Calculated properties

BiTi (space group P2_13), at the lattice parameters of ZrBi by PET-OMAD-S (machine-learned potential) → bulk modulus B 53 GPa
3R-MoSe2 (space group R3m), +1% uniaxial strain along [0001] by GFN1-xTB (tight binding) (remark: doubtful: it relaxed to a cell whose proportions differ from the given one's by over 8%) → electron effective mass m* 0.94 m_0 [lab value: MoSe2 (1H monolayer, P63/mmc): electron mass = 0.8 m_e (monolayer, temperature dependence of Shubnikov-de Haas oscillation amplitude)]
Ga2Se6Zn3 (space group R3), (10-10) biaxial strain, ε = +2% by DFT (r2SCAN) → hole conductivity effective mass (directional harmonic mean) 0.646 m_0, strain energy 5.434 meV atom⁻¹, mean in-plane stress σ∥ (positive = tensile) 1.880 GPa
Ti4PdCu (space group P4/mmm), on the lattice of Zr4PdCu by BLYP → electronic DOS in a window of about ±0.2 eV centered on the Fermi energy 0.950 states/eV per atom
MgO2Zn (space group R3m) by r2SCAN+D4 (remark: doubtful: it includes the strain energy of another functional's geometry) → formation energy -2.31 eV atom⁻¹
Ga2Gd9Zn (space group Cmmm) by hybrid DFT (HSE06) → formation energy -0.25 eV atom⁻¹
hexagonal BiK3 (space group P6_3/mmc), at a pressure of 2 GPa by DFT-PBEsol → change in cell volume -12.20 %
Ag2AuCdSc4 (space group R-3m), uniaxial ε_[0001] = +3%, ε⊥ = 0 by DFT (r2SCAN) → electronic DOS in a window of about ±0.2 eV centered on the Fermi energy 0.739 states/eV per atom, strain energy 8.727 meV atom⁻¹, uniaxial stress (+ tensile, − compressive) 4.330 GPa
C4H8N3O4As (space group P1) by DSH → theoretical lowest direct bandgap 6.626 eV
Ca2CoNPt (space group P4/mmm) by HSEsol → electronic DOS in a window of about ±0.2 eV centered on the Fermi energy 0.190 states/eV per atom, isotropic shear modulus μ (Hill approximation) 50.93 GPa, aggregate Young's modulus Y (VRH) 130.8 GPa, second-order elastic constant C11 157.4 GPa, second-order elastic constant C12 37.34 GPa, second-order elastic constant C13 54.00 GPa
FeGaHfPd (space group F-43m) by MACE-MPA-0 (machine-learned potential) (remark: not the ground state) → bulk modulus B 136 GPa
Pd3Cu7 (space group C2/m), -2.4% uniaxial strain along [001] by MACE-MPA-0 (machine-learned potential) → volume 13.0 Å³/atom
TiFe2Al (space group P4/mmm), -2.25% biaxial strain in the (100) plane by vdW-DF2 → net magnetic moment μ 0.09 μB per atom [lab value: unstrained TiFe2Al (phase not stated): saturation moment per atom = 0.0275 μB (4.2 K)]
Ag2CoNi2Rh (space group Cm) by DFT-PBEsol → electronic DOS in a window of about ±0.2 eV centered on the Fermi energy 1.196 states/eV per atom, spin polarization ratio near the Fermi energy -57.34 %, largest atomic spin magnetic moment 1.851 Bohr magnetons
In2O6PbSn (space group R-3), at a pressure of 6 GPa by DFT (r2SCAN) (remark: doubtful: two programs disagree under PBEsol) → hole conductivity effective mass (directional harmonic mean) 1.437 m_0
F5I (space group Cmc2_1), at a pressure of 4 GPa by HSE06+D3 → theoretical lowest direct bandgap 6.125 eV